Within the study of a defect in HSE06 (with r²SCAN+rVV10's lattice and size correction), a N atom occupying a Se lattice site (NSe) in ordered W0.75Mo0.25Se2 (P-6m2, No. 187) is found to have a defect's acceptor level by HSE06, above the valence-band top of 0.49 eV and a defect's deepest level by HSE06, from the nearer band edge of 0.49 eV. Within DFT-r2SCAN, Fe4CoAl5 (P4/mmm, No. 123) is found to have a shear modulus of 98 GPa and a Young's modulus of 239 GPa. ZnTiNb2O8 (P2) was studied in DFT-r2SCAN, where its volume equals 11.0 Å³/atom. Within DFT-r2SCAN, a neutral N-site vacancy (VN) in Sc5ZrN4 (C2/m, No. 12) (N-rich) is found to have a defect formation energy of 4.41 eV. Within DFT-r2SCAN, the (112) face of Mo3Si4 (I4/mmm, No. 139) is found to have a surface energy of 2.42 J/m2. Within an optimally tuned hybrid with spin-orbit coupling, Ta2As4O15 (P21, No. 4) is found to have a computed band gap of 6.54 eV. CaPd6As4 (P-6m2) was studied in DFT-r2SCAN, where its shear modulus equals 29 GPa and its Young's modulus equals 82 GPa. Within r²SCAN+rVV10, LaHg2Bi (P4/mmm, No. 123) is found to have a volume of 27.6 Å³/atom. Within DFT-r2SCAN, Na7Sr8Mn8TlH48 (Imm2) is found to have an energy of formation of -0.33 eV/atom. Within DFT-r2SCAN, beta-iron tetraphosphide is found to have a volume of 14.5 Å³/atom. Experiment gives it a volume of 14.55 Å³/atom (diffraction). BiSc3Te2 (R-3m, No. 166) was studied in DFT-r2SCAN, where its energy of formation equals -1.18 eV/atom. TaIn31Sn16S16 (P1) was studied in r²SCAN+rVV10, where its density equals 5.28 g/cm³, its energy above competing phases equals 130 meV/atom and its cohesive energy equals 3.30 eV/atom. The (110) face of ordered Hg0.5Cd0.5Te0.5Se0.5 (I212121, No. 24) was studied in r²SCAN+rVV10, where its surface energy equals 0.34 J/m2. Within DFT-HSE06, strontium zirconate (SrZrO3) (Cmcm, No. 63) is found to have a computed least direct gap of 5.12 eV. CaMnGe (P4/nmm) was studied in DFT-r2SCAN, where its bulk modulus equals 57 GPa. Within DFT-r2SCAN, Pr2CuAg (P4/mmm, No. 123) (remark: 4f moments left out) is found to have a net moment of 0.00 μB/atom. Within MS2, interstitial Al in ZnBeGe2N4 (I-4) (remark: with one Be atom pushed out of its site, may include the filling of a band) is found to have a binding energy of one added Al atom of -4.27 eV and a voltage for one added Al atom of -1.42 V. The (021) face of zirconium digermanide (ZrGe2) (Cmcm, No. 63) was studied in RPBE, where its adsorption energy of CO by RPBE equals -0.793 eV. The (310) surface of La5InSe4 (I4/m) was studied in r²SCAN+rVV10, where its surface energy equals 0.73 J/m2. Within DFT-r2SCAN, the (0001) face of Co3InSn2 (P6/mmm, No. 191) is found to have an adsorption energy of whole H2O in r2SCAN of -0.23 eV. Within derived from a search for surface states (r²SCAN), Er2HfS5 (Pnma, No. 62) (remark: 4f levels left out) is found to have a share of the crystal's semilocal gap that the face keeps of 100 %. A N interstitial (N_{i}) in ordered W0.25Mo0.75 (Fm-3m, No. 225) was studied in DFT-r2SCAN (remark: sensitive to the k-mesh), where its binding energy of one added N atom equals -0.65 eV. Within r²SCAN+rVV10, the (110) face of Zr3Cd3N (Fd-3m, No. 227) is found to have a work function of 4.04 eV. Within DFT-r2SCAN, the (100) face of IrAsSe (P213, No. 198) is found to have a surface energy of 1.35 J/m2. In12V(PF6)11F6 (P-3m1, No. 164) was studied in DFT-r2SCAN, where its net moment equals 0.00 μB/atom. Within r²SCAN+rVV10, with faces that a learned potential relaxed and DFT didn't, Rb2Hg3Se4 (Ibam, No. 72) (face: (1 0 1)) is found to have a formation energy of a 5 nm particle, from slabs that a learned potential relaxed and DFT didn't of -0.637 eV per atom. Within DFT-r2SCAN, the (100) face of nickel germanate (Ni2GeO4) (Fd-3m, No. 227) is found to have an ionization energy of 6.50 eV. sodium aluminum sulfate (NaAl(SO4)2) (C2/m, No. 12) was studied in G0W0 from r²SCAN, where its computed band gap by G0W0 equals 9.88 eV. Within DFT-HSE06, Ag2BeSiSe4 (Pc, No. 7) is found to have a computed band gap of 2.53 eV. Within DD-RSH-CAM with spin-orbit coupling, defect chalcopyrite HgGa2S4 (I-4) is found to have a computed excess of the least direct gap over the band gap by DD-RSH-CAM of 0.00 eV. Within DFT-HSE06, Bi3InSe6 (R3m, No. 160) is found to have a computed band gap of 0.97 eV. In experiments on Bi1.5In0.5Se3 (alloy, R-3m), the band gap is 0.6 eV (film, optical). A neutral O-site vacancy (VO) in mercury(II) molybdate (HgMoO4) (C2/c, No. 15) was studied in DFT-r2SCAN, where its change of the net moment by a vacancy equals 0.00 μB.